formula & symmetry & case & functional & remark & result & experimental value \\
\hline
monoclinic Al2S3 & Cc, No. 9 & in the Ga2S3 lattice & DFT (PBEsol) & doubtful & average nearest-neighbor distance 2.226 Å; avg. NN distance at the Al site (4 neighbors) 2.271 Å & - \\
tetragonal YGaN2 & P-4m2, No. 115 & - & DFT (PBEsol) & - & lowest zone-center optical phonon frequency (negative if imaginary) 161.8 cm^-1; one-third of the trace of the high-frequency dielectric tensor 7.180; directionally averaged long-wavelength refractive index 2.679 & - \\
Heusler ZrCu2Al & Fm-3m & - & EAM (force field) & - & volume 15 Å³/atom & - \\
B2 CaPd & - & - & DFT (PBE) & - & C44 26.42 GPa; unscreened plasma energy averaged over polarisation directions 4.679 eV; directionally averaged resistivity–mean free path product 16.83 10⁻¹⁶ Ω m²; isotropic Poisson ratio (VRH) 0.333; polycrystalline longitudinal elastic wave velocity vl 3.894 km/s; transverse acoustic velocity vT in polycrystalline form 1.949 km/s & - \\
rhombohedral ordered Sc0.5Ga0.5N & R-3m, No. 166 & at p = 4 GPa & TASK & - & conduction-band effective mass 0.50 m0 & - \\
HfZr3N4 & P4/mmm & - & DFT (PBE) & - & volume 12 Å³/atom & - \\
tetragonal In & I4/mmm, No. 139 & ε_biax = +1.5% in the (001) plane & DFT (PBEsol) & - & ab-plane ρ × λ 6.930 10⁻¹⁶ Ω m²; c-axis resistivity scaling figure of merit (ρ0λ) 7.535 10⁻¹⁶ Ω m²; E(ε) − E(0) 1.645 meV atom⁻¹; mean in-plane stress (negative in compression) 0.674 GPa & - \\
rhombohedral AlBP2 & R3m, No. 160 & - & DFT (PBEsol) & - & volume 16 Å³/atom & - \\
tetragonal TiRhAl2 & P4/mmm, No. 123 & - & PW91 & without LO-TO splitting & maximum zone-center phonon frequency (no LO-TO splitting) 369 cm^-1 & - \\
Au & - & at p = 4.5 GPa & MS2 & - & mean density of states in a window of roughly ±0.2 eV centred on EF 0.276 states/eV per atom; average electron speed at the Fermi level 13.62 10⁵ m/s & - \\
rhombohedral ordered Sc0.5Al0.5N & R3m, No. 160 & uniaxial strain ∥ [1-100]: +0.5% & SevenNet-0+D3(BJ) (machine-learned potential) & - & E(ε) − E(0) 0.192 meV atom⁻¹; uniaxial stress (tension positive) 0.991 GPa & - \\
tetragonal KNa2CuO2 & I4mm, No. 107 & - & DFT-LDA & - & conduction-band effective mass 0.73 m0 & - \\
zinc-blende BeSe & F-43m, No. 216 & - & DFT (PBEsol) & - & hole effective mass (harmonic mean over directions) 0.351 m0; Hill-averaged shear modulus GH 54.16 GPa; Hill-averaged Young's modulus 132.8 GPa; C11 132.5 GPa; C12 54.80 GPa & - \\
rhombohedral ZnSiN2 & R-3m, No. 166 & ε_biax = -0.8% in the (0001) plane & DFT (PBE) & - & conduction-band effective mass 0.44 m0 & - \\
trigonal CaMg2Bi2 & P-3m1, No. 164 & - & DFT (PBE) & - & conduction-band effective mass 0.04 m0 & - \\
hexagonal KZnAs & P63/mmc, No. 194 & uniaxial strain ∥ [0001]: +1% & DFT (PBEsol) & - & volume 26 Å³/atom & unstrained KZnAs (P63/mmc): volume 26.43 Å³/atom (diffraction) \\
trigonal LiMg2Ag3 & P-3m1, No. 164 & - & DFT (PBEsol) & - & incompressibility 65 GPa & - \\
tetragonal Zr2Ga & I4/mcm, No. 140 & in the Zr2Ni lattice & DFT (PBEsol) & - & mean density of states in a window of roughly ±0.2 eV centred on EF 0.807 states/eV per atom; unscreened plasma energy averaged over polarisation directions 4.220 eV; in-plane Drude plasma frequency 3.767 eV; ωp ∥ c 5.003 eV; directionally averaged resistivity–mean free path product 11.70 10⁻¹⁶ Ω m²; ab-plane ρ × λ 14.29 10⁻¹⁶ Ω m² & - \\
tetragonal AuInBi & P4/nmm, No. 129 & in the AuInSb lattice & r2SCAN meta-GGA & - & average nearest-neighbor distance 2.871 Å; avg. NN distance at the Bi site (4 neighbors) 3.017 Å & - \\
hexagonal Sc2Si & P63/mmc, No. 194 & - & r2SCAN meta-GGA & - & lowest zone-center optical phonon frequency (negative if imaginary) 145.8 cm^-1 & - \\
argutite (GeO2) & - & -3.6% (001) biaxial strain, out-of-plane dimension fixed & DFT (PBEsol) & without LO-TO splitting & maximum zone-center phonon frequency (no LO-TO splitting) 918 cm^-1 & unstrained GeO2 (rutile, P42/mnm): highest zone-centre phonon 870 cm⁻¹ (single crystal, B2g, Raman) \\
orthorhombic CdS & Cmc21, No. 36 & - & PET-OMAD-S (machine-learned potential) & - & Hill-averaged shear modulus GH 16.59 GPa; Hill-averaged Young's modulus 45.57 GPa; Γ-point frequency of the computational cell's topmost phonon branch 293.9 cm^-1; isotropic Poisson ratio (VRH) 0.374; polycrystalline longitudinal elastic wave velocity vl 4.120 km/s; transverse acoustic velocity vT in polycrystalline form 1.850 km/s & CdS (P63mc): Young's modulus 45 GPa, longitudinal speed of sound 4.5 km/s (300 K), transverse speed of sound 1.8 km/s (300 K); CdS (hexagonal, P63mc): shear modulus 15 GPa (293 K, polycrystal average from single-crystal data), Poisson's ratio 0.38 (293 K, polycrystal average from single-crystal data) \\
hexagonal KSnP & P63mc, No. 186 & - & GW (G0W0@PBE) & - & theoretical VBM–CBM gap 1.7 eV & - \\
tetragonal CdPbSe2 & P-4m2, No. 115 & - & r2SCAN meta-GGA & - & formation energy per atom -0.6 eV atom⁻¹ & - \\